Computed values

1. AgGaSe2 [R-3m]: DFT-PBEsol atomic volume 19.6 Å3/atom [experiment: AgGaSe2 (I-42d): volume 24.42 Å³/atom (diffraction)]